crystal & symmetry & functional & atomic volume [Å3/atom] & observed \\
\hline
rhombohedral cadmium cyanamide & R$\bar{3}$m & DFT-r2SCAN & 13.4 & volume = 13.10 Å³/atom (diffraction) \\
beta-indium monoselenide & P6$_{3}$/mmc & HSE06+D3 & 28.3 & - \\